Simulation summary

With PBE0, we obtain for HfZrSe4 [P-4m2] a theoretical lowest direct band-gap energy E_dir of 1.793 eV. With PBE+D3(BJ), we obtain for KI [Fm-3m] an effective mass of electrons of 0.33 m_0. Experimentally, it has an electron mass of 0.536 m_e (polaron mass, low temperature, cyclotron resonance). Calculations on MgNiPCl [I-4m2] with PBE yield a cell length a of 4.849 Å, a lattice constant c of 12.19 Å, a crystallographic density Dx of 3.463 g/cm3 and a mean NN distance of 2.427 Å. With r²SCAN, we obtain for Zn6MoWN8 [Pm] (+0.5% biaxial strain in the (010) plane) a cell length a of 5.337 Å, a lattice parameter b of 6.484 Å, a lattice constant c of 5.667 Å, a crystallographic density Dx of 6.639 g/cm3, a mean NN distance of 1.931 Å and a minimum first-shell coordination distance d_min of W of 1.867 Å. With r²SCAN, we obtain for BaSnHf2O6 [P4/mmm] (remark: doubtful: it includes the strain energy of another functional's geometry) a heat of formation of -3.18 eV atom⁻¹. With PET-OMat-S (machine-learned potential), we obtain for PbCu2 [I4/mmm] a V/N of 17.8 Å^3/atom. With rev-vdW-DF2, we obtain for 1T-TiSe2 [P-3m1] (+1.6% biaxial strain in the (0001) plane) a mean density of states in a window of roughly ±0.2 eV centred on EF of 0.299 states/eV per atom, an average Fermi velocity of 3.528 10⁵ m/s, an energy difference ΔE with respect to the unstrained lattice of 4.013 meV per atom and an average in-plane stress (σxx + σyy)/2 (tensile > 0) of 2.034 GPa. With optB88-vdW, we obtain for Mg2ZnO3 [P-3m1] (+1% biaxial strain in the (11-20) plane, other dimensions held) a theoretical bandgap of 2.89 eV. Calculations on Pt5InAs [P4/mmm] (on the lattice of Pt5InSi) with PBE yield a lowest zone-center optical phonon frequency (negative if imaginary) of 68.48 cm⁻¹. Calculations on Ge3SiO8 [C2] (-0.8% biaxial strain in the (010) plane) with HSE06@PBE yield a theoretical bandgap of 5.50 eV. With PBEsol, we obtain for Ga4Al3As7 [Cm] (Cm order with 48% unlike pairs) a directionally averaged hole effective mass (harmonic mean) of 0.144 m_0. With PBE, we obtain for Sc2AlN3 [C2/m] a compression modulus of 204 GPa. With PBEsol, we obtain for TiO2 [P3121] (+2.4% biaxial strain in the (0001) plane) a V/N of 20.0 Å^3/atom. In experiments on unstrained TiO2 (P42/mnm), the volume is 10.41 Å³/atom (diffraction). With r²SCAN, we obtain for Mo5B2Si T2 phase (at 2.5 GPa) a cell length a of 6.013 Å, a lattice constant c of 11.06 Å, a crystallographic density Dx of 8.791 g/cm3, a mean NN distance of 2.290 Å, a minimum first-shell coordination distance d_min of Si of 2.560 Å and a largest Si–ligand distance in the first coordination shell of 2.766 Å. When Mo5B2Si (D81, I4/mcm) at ambient pressure is measured, a = 6.013, c = 11.03 Å. When Mo5B2Si (T2, I4/mcm) at ambient pressure is measured, the density is 8.81 g/cm³. Calculations on TlYSn2O6 [I-42m] with MACE-MPA-0 (machine-learned potential) (remark: without LO-TO splitting) yield a highest-frequency Γ mode without LO–TO splitting of 640 cm⁻¹. With r2SCAN+SOC, we obtain for Ta2Mo2SeTe7 [Pm] (+2.25% biaxial strain in the (001) plane, other dimensions held) a mean density of states in a window of roughly ±0.4 eV centred on EF of 0.448 states/eV per atom. With PBEsol, we obtain for rock-salt TiN (+3% uniaxial strain along [001], other dimensions held) (remark: without LO-TO splitting) a highest-frequency Γ mode without LO–TO splitting of 530 cm⁻¹. Calculations on La2Sc2InN5 [C2/m] with PET-OMat-S (machine-learned potential) yield a V/N of 14.7 Å^3/atom. Calculations on MnCo2 [P-3m1] (at 5 GPa) with MEAM (force field) (remark: without LO-TO splitting) yield a highest-frequency Γ mode without LO–TO splitting of 251 cm⁻¹. With r²SCAN, we obtain for MnFe2Pd3Ni6 [Pmm2] a mean density of states in a window of roughly ±0.4 eV centred on EF of 0.534 states/eV per atom, a spin polarization near EF of -49.47 % and a maximum local spin moment of 3.892 μB. With r²SCAN, we obtain for PtInSn [Pmmn] a mean density of states in a window of roughly ±0.4 eV centred on EF of 0.313 states/eV per atom. With PBEsol, we obtain for TaMoN2 [P-6] a mean density of states in a window of roughly ±0.4 eV centred on EF of 0.515 states/eV per atom. Calculations on Sn3GeO8 [C2/m] (-1.6% uniaxial strain along [010]) with rigid-ion Morse (force field) yield a V/N of 11.2 Å^3/atom. Calculations on In2GaPAs2 [Cm] with SevenNet-l3i5 (machine-learned potential) yield a compression modulus of 55 GPa. With PBE, we obtain for GaB3P2Sb2 [R3m] a directionally averaged hole effective mass (harmonic mean) of 0.232 m_0. With GFN1-xTB (tight binding), we obtain for Zr4SSe6Te [P3m1] (-1% biaxial strain in the (0001) plane) (remark: doubtful: it relaxed to a cell whose proportions differ from the given one's by over 8%) an energy difference ΔE with respect to the unstrained lattice of 1.279 meV per atom and an average in-plane stress (σxx + σyy)/2 (tensile > 0) of -0.900 GPa. Calculations on NiClI [R3m] with LDA yield a V/N of 21.9 Å^3/atom. With PBE+D3(BJ), we obtain for TaWMo2S8 [Pmm2] (-1.6% uniaxial strain along [001]) a cell length a of 3.204 Å, a lattice parameter b of 11.98 Å, a lattice constant c of 5.444 Å, a crystallographic density Dx of 6.459 g/cm3, a mean NN distance of 2.403 Å and a minimum first-shell coordination distance d_min of S of 2.395 Å. With PBE, we obtain for Li2SrNb2O7 [I4/mmm] (+1% uniaxial strain along [001]) a mean lateral strain ε_lat of -0.160 %. With MACE-MPA-0 (machine-learned potential), we obtain for stranskiite (CuZn2As2O8) (+1.5% biaxial strain in the (010) plane) a V/N of 13.0 Å^3/atom. Experimentally, unstrained CuZn2As2O8 (P-1) has a volume of 12.04 Å³/atom (diffraction). With HSE06, we obtain for RuGe [F-43m] a theoretical bandgap of 0.72 eV. In experiments on RuGe (B20 cubic, P213), the band gap is 0.15 eV (ceramic, electrical resistivity). With PBE+D3(BJ), we obtain for Zr2S3Te [P3m1] a heat of formation of -1.30 eV atom⁻¹.